Computed values

crystal	symmetry	system	theory	remark	calculated E_gap [eV]	experiment
SnSi7 (tin silicide)	P-4m2, tetragonal	-	GFN1-xTB (tight binding)	doubtful: the gap is so narrow that the bands may be crossed or inverted	0.14	-
PbSnHf2O6 (lead tin hafnium oxide)	P4/mmm, tetragonal	-	HSE06@PBE	-	3.07	-
red copper oxide (Cu2O)	Pn-3m, cubic	uniaxially strained by +4.5% along [110]	GW (G0W0 from PBE)	-	0.96	unstrained Cu2O (Pn-3m): band gap = 2.17 eV (300 K, direct)
Ru2Co2NiSi10	R3m	-0.75% uniaxial strain along [0001]	DFT (PBE)	-	0.00	-
lutetium orthoniobate (LuNbO4)	P2/c, monoclinic	-	HSE06@PBE	-	5.42	-
LaSb5O12	R-3m, rhombohedral	+1% equibiaxial strain in (0001)	DFT (PBEsol)	-	3.10	-
CaCu5-type YNi5	-	+3% equibiaxial strain in (0001)	WC	-	0.00	unstrained YNi5 (Haucke compound, P6/mmm): band gap = 0 eV (a metal, no gap)
HfTi7Si8 (hafnium titanium silicide)	Pm, monoclinic	uniaxially strained by -1.6% along [100]	DFT (PBE)	-	0.00	-
In3ScO6 (indium scandium oxide)	R3, rhombohedral	-1.5% equibiaxial strain in (0001)	DFT (PBEsol)	-	2.20	-
MgGaAlO4 (magnesium gallium aluminum oxide)	Imma, orthorhombic	-1.5% equibiaxial strain in (001)	DFT (PBEsol)	-	4.05	-
BaPbTi2O6 (barium lead titanium oxide)	Pmm2, orthorhombic	-3% equibiaxial strain in (100)	hybrid DFT (HSE06)	-	3.62	-
ZrMoCN	R3m, rhombohedral	-	DFT (LDA)	-	0.00	-
Hf2ZrSi3N8	P1, triclinic	-2% equibiaxial strain in (010)	optB88-vdW	-	2.73	-
Cr2TiS4 (chromium titanium sulfide)	C2/m, monoclinic	uniaxially strained by -1% along [001]	hybrid DFT (HSE06)	-	0.00	-
Li2MnO2	P-3m1	+1.5% uniaxial strain along [0001]	PBEsol+U	-	2.46	-
ZrSi2O6	C222	+1.5% shear strain between [001] and [100]	PBE0@PBE	-	7.49	-
TaNbO5 (tantalum niobium oxide)	Pmc2_1, orthorhombic	uniaxially strained by -4.5% along [100]	DFT (PBEsol)	-	1.86	-
TaSbO5	Pm, monoclinic	-	hybrid DFT (HSE06)	-	2.55	-
Co-Pd-Pt-Ni compound Co2PdPtNi2	P3m1, trigonal	uniaxially strained by +1.6% along [0001]	PBE+rVV10L	-	0.00	-
Sr-Ga-Al compound Sr2Ga3Al5	P2, monoclinic	at p = 2 GPa	DFT (PBEsol)	-	0.00	-
Mn-Fe-Co compound MnFeCo2	Cmm2, orthorhombic	-	revPBE	-	0.00	-
Sc3AlN4 (scandium aluminum nitride)	Pmmm, orthorhombic	-	DFT (r2SCAN)	-	0.68	-
SrHfZn6Ge3 (strontium hafnium zinc germanide)	P-6, hexagonal	+1.6% equibiaxial strain in (0001)	DFT (PBE)	-	0.00	-
platinum digermanide (PtGe2)	P6/mmm, hexagonal	-	WC	-	0.00	PtGe2 (Pnnm): band gap = 0 eV (metallic, no gap)
HfZr3C3N	R3m, rhombohedral	+2.4% equibiaxial strain in (0001)	DFT (PBEsol)	-	0.00	-
SnSi2Ge3	Cc, monoclinic	+1.5% equibiaxial strain in (001)	DFT (r2SCAN)	-	0.40	-
YTi2S4I	P4/mmm	-	DFT (PBEsol)	-	0.00	-
HfTi2SiO8	C2/m, monoclinic	-	hybrid DFT (HSE06)	-	3.37	-
HfTaS2Te2	-	sheet, +0.5% biaxial strain in its plane	DFT (LDA)	-	0.00	-
Mg2TiGeO6	R3	at 20 GPa	DFT (r2SCAN)	-	4.06	-
moschelite (dimercury diiodide)	I4/mmm, tetragonal	uniaxially strained by +1.5% along [100]	HSE06@PBE	-	2.16	HgI (I4/mmm): band gap = 2.37 eV (at 300 K, by optical absorption, on a single crystal)
InGaN2 (indium gallium nitride)	P3m1, trigonal	P3m1 ordered phase, 12% dissimilar pairs	DFT (PBE)	doubtful: so small a gap may close between the k-points	0.02	In0.5Ga0.5N (alloy, wurtzite, P63mc): band gap = 1.75 eV (film, 295 K, optical absorption)